Hf3C2O (C2/m)
functional: PBEsol
average volume per atom: 12 Å³ per atom

cubic RuRhGa2 (Fm-3m, cubic)
functional: r2SCAN
average volume per atom: 13 Å³ per atom

chalcopyrite Ga0.5Al0.5As
functional: r²SCAN+rVV10
average volume per atom: 23 Å³ per atom

tetragonal CrO(PO4) (P4/n, tetragonal)
functional: r²SCAN+U+rVV10
average volume per atom: 11 Å³ per atom

monoclinic dithallium tritelluride (Cc, monoclinic)
functional: r2SCAN
average volume per atom: 37 Å³ per atom
observed: volume 32.91 Å³/atom (diffraction)

monoclinic CrTiTe4 (C2/m, monoclinic)
functional: r2SCAN
average volume per atom: 28 Å³ per atom

Ba3Si2B6O16 (P-1)
functional: r2SCAN
average volume per atom: 11 Å³ per atom
observed: volume 11.49 Å³/atom (298 K, diffraction)

monoclinic Sr2In2SnS7 (P2_1/m, monoclinic)
functional: r²SCAN+rVV10
average volume per atom: 23 Å³ per atom

orthorhombic La(CN2)F (Cmcm, orthorhombic)
functional: rev-vdW-DF2
average volume per atom: 13 Å³ per atom

rhombohedral Y4Ag3In (R-3m, rhombohedral)
functional: r2SCAN
average volume per atom: 25 Å³ per atom

orthorhombic Zn2TeO5 (Pna2_1, orthorhombic)
functional: r2SCAN
average volume per atom: 11 Å³ per atom

orthorhombic NaScHfO4 (Pmc2_1, orthorhombic)
functional: r2SCAN
average volume per atom: 12 Å³ per atom

orthorhombic rubidium polyphosphate (Pnma, orthorhombic)
functional: HSE06
average volume per atom: 18 Å³ per atom
observed: RbPO3 (P21/c): volume 16.50 Å³/atom (diffraction)

FeCo2 (P4/mmm)
functional: r2SCAN
average volume per atom: 11 Å³ per atom

Cu2SiTe3 (Cc)
functional: HSEsol
average volume per atom: 25 Å³ per atom

orthorhombic HfBeBi (Cmcm, orthorhombic)
functional: r²SCAN+rVV10
average volume per atom: 21 Å³ per atom